rhombohedral barium bismuthate by DFT-PBEsol -> lattice parameter a 6.178 angstrom, lattice parameter c 14.86 angstrom; vs measured: a = 6.179, c = 15.039 Å (diffraction)